| Compound | Symmetry | Case | Theory | Remark | Result | expt. |
|---|---|---|---|---|---|---|
| MgBeSe2 | I-42d | (110) surface, 10.0 Å film | HSE06 | - | ionization energy 6.65 eV | - |
| Y4Au3Zn | No. 123 | neutral gold monovacancy (8-fold site), 32-atom cell, from the pure elements | HSE06 | doubtful: it includes the strain energy of another functional's geometry | formation energy 2.05 eV | - |
| La2Ni4AlP3 | No. 115 | mercury atom occupying an aluminum lattice site, 1 in 4 | HSE06 | - | DOS near EF (about ±0.4 eV) 0.367 states/eV per atom | - |
| Sn2GeSi3N8 | Cc | - | revPBE0 | - | V/N 12.7 Å3/atom | - |
| Sc2NbVO8 | No. 38 | - | PBEsol | doubtful | direction-averaged hole mass mh (harmonic mean) 2.145 m0 | - |
| Co4Ni8Cu | C2/m | - | r2SCAN+rVV10 | - | DOS near EF (about ±0.4 eV) 0.984 states/eV per atom; spin polarisation of the electronic states near the Fermi level -71.51 %; highest spin magnetic moment among all atomic sites 2.084 μ_B | - |
| BaAu2SnSb | I-4m2 | (100) surface, 4.7 Å film | LDA | doubtful: it includes the strain energy of another functional's geometry | E_surf 0.87 J m⁻² | - |
| Zr2Ti3Ge4(010) surface | No. 14 | 3.4 Å film | r2SCAN | - | workfunction 3.46 eV | - |
| HfO2 | P4/nbm | - | MACE-MPA-0 (machine-learned potential) | - | ΔHf -3.68 eV per atom | HfO2 (P21/c): formation enthalpy = -1145 kJ/mol (298 K, Barin thermochemical tables) |
| V2AgO6 | P-1 | - | HSE06 | doubtful | calculated max. energy gap near EF 1.852 eV | - |
| Cu2Al | No. 63 | - | r2SCAN | - | unit-cell parameter a 7.990 Å; b 4.362 Å; lattice parameter c 4.239 Å; volumetric mass density 6.927 g/cm³; avg. NN distance rNN 2.525 Å; shortest interatomic distance d_min 2.525 Å | - |
| CsCdVCl6 | No. 149 | neutral interstitial xenon, 27-atom cell, from the pure elements | PBEsol | - | formation energy 0.60 eV | - |
| SrCu2Se2 | P-3m1 | (11-20) surface, 8.2 Å film | WC | - | calculated energy gap 0.77 eV | - |
| Zr2Ir | I4/mcm | (101) surface, 6.4 Å film | PBEsol | - | E_surf 2.02 J m⁻² | - |
| YGeS(101) surface | No. 129 | 6.9 Å film | HSE06 | - | calculated smallest valence-to-conduction band gap at the same k-point 1.380 eV | - |
| Pb2O3 | - | (001)-cut slab, about 9 Å thick, with Si for the outermost Pb | r2SCAN | - | electron affinity 5.51 eV | - |